{"formula": "Cu₂Ga₂SSe₃", "sg": "C2", "xc": "HSEsol", "theoretical bandgap [eV]": 1.59, "experimental value": "CuGaS0.5Se1.5 (alloy, I-42d): band gap = 1.87 eV (experimental value quoted from Samanta)"}
{"formula": "MgSe₂Te₃Zn₄", "sg": "R3m", "xc": "HSE06", "theoretical bandgap [eV]": 1.64}
{"formula": "Hf₂PtV₃", "sg": "R3̄m", "case": "uniaxial strain ∥ [0001]: -1.5%", "xc": "HSE06", "theoretical bandgap [eV]": 0.00}
{"formula": "CsLiHfF6", "sg": "P312", "xc": "MVS", "theoretical bandgap [eV]": 8.49}
{"formula": "GaIn₂P₃", "sg": "I4̄m2", "case": "biaxially strained by -1.5% in the (001) plane", "xc": "mBEEF", "theoretical bandgap [eV]": 1.36}
{"formula": "Na2CaGeCl6", "sg": "R3", "case": "at 2 GPa", "xc": "LMBJ", "theoretical bandgap [eV]": 4.74}
{"formula": "GeTiO4", "sg": "Pmmm", "case": "on the lattice of GeSiO4", "xc": "revTPSS", "theoretical bandgap [eV]": 1.93}
{"formula": "Pb₂SSe₂Sn₂Te", "sg": "Cm", "case": "uniaxial strain ∥ [010]: +0.8%", "xc": "HSE06", "theoretical bandgap [eV]": 0.56}
{"formula": "Ga₂PbTe₄", "sg": "Cccm", "xc": "LDA", "theoretical bandgap [eV]": 0.48}
{"formula": "AlGaSeTe₃Zn", "sg": "P1", "xc": "HSE12", "theoretical bandgap [eV]": 2.51}
{"formula": "AlAuS₂", "sg": "C2/c", "case": "biaxially strained by +1.5% in the (001) plane", "xc": "DD-r2SCANH", "theoretical bandgap [eV]": 1.85}
{"formula": "BrCl₅Hg₄I₂", "sg": "Fmm2", "xc": "HISS", "theoretical bandgap [eV]": 2.37}
{"formula": "CaCdCl₂O₂Pb", "sg": "Cm", "xc": "HSE06", "theoretical bandgap [eV]": 4.04}
{"formula": "ordered Si₀.₅Sn₀.₅", "sg": "P6₃mc", "case": "(0001)-plane biaxial strain: -1.5%, cell clamped out of plane", "xc": "rMGGAC", "remark": "doubtful: the run may have ended in a false, metastable or unconverged electronic or spin state", "theoretical bandgap [eV]": 1.02}
{"formula": "AuCdCs₂I", "sg": "P4/nmm", "case": "under an applied pressure of 2 GPa", "xc": "PBEsol", "theoretical bandgap [eV]": 0.00}
{"formula": "Cd3ZnS2Te2", "sg": "P3m1", "case": "at 4.5 GPa", "xc": "r2SCANh", "theoretical bandgap [eV]": 1.13}
{"formula": "BrCa₃Cl₂Sb", "sg": "P4/mmm", "xc": "GW (G0W0@HSE06)", "theoretical bandgap [eV]": 3.81}
{"formula": "Ba2LaNbO6", "sg": "I4/m", "case": "+1.6% uniaxial strain along [100]", "xc": "LDA", "theoretical bandgap [eV]": 3.07}
{"formula": "AlAs₇In₆", "sg": "R3m", "xc": "B3LYP+SOC", "theoretical bandgap [eV]": 0.59}
{"formula": "Al5C3N", "sg": "P63mc", "case": "-1% biaxial strain in the (0001) plane", "xc": "r2SCAN", "theoretical bandgap [eV]": 1.13, "experimental value": "unstrained Al5C3N (alloy, P63/mmc): band gap = 2.2 eV"}
{"formula": "CuSe₂Y", "sg": "P2/m", "xc": "LDA", "theoretical bandgap [eV]": 0.74}
{"formula": "Al₃V₂", "sg": "C2/m", "xc": "HSE06", "theoretical bandgap [eV]": 0.00}
{"formula": "MoSiGe", "sg": "P3212", "xc": "HISS", "theoretical bandgap [eV]": 0.63}
{"formula": "TaWV2C4", "sg": "P3m1", "xc": "r2SCAN+SOC", "theoretical bandgap [eV]": 0.00}
{"formula": "BaPd₂Sn", "sg": "R3̄m", "xc": "PBEsol+SOC", "theoretical bandgap [eV]": 0.00}
{"formula": "CuTaTi", "sg": "P4/nmm", "case": "in the TiWCu lattice", "xc": "HSE06", "theoretical bandgap [eV]": 0.00}
{"formula": "Ta6PtAg", "sg": "Pm-3", "xc": "PBEsol", "theoretical bandgap [eV]": 0.00}
{"formula": "Al₂GaInO₆", "sg": "R3m", "xc": "RS-DDH", "theoretical bandgap [eV]": 5.05}
{"formula": "ScZr3Ge2", "sg": "P-4m2", "xc": "MS0", "theoretical bandgap [eV]": 0.00}
{"formula": "HfPd2Si", "sg": "P63/mmc", "xc": "HISS", "theoretical bandgap [eV]": 0.00}
{"formula": "CdPbSe₄Sn₂", "sg": "P2/m", "case": "uniaxial strain ∥ [100]: -0.75%", "xc": "HSE06", "theoretical bandgap [eV]": 0.00}
{"formula": "AgBr₆Cs₂P", "sg": "Fm3̄m", "xc": "LAK", "theoretical bandgap [eV]": 0.85}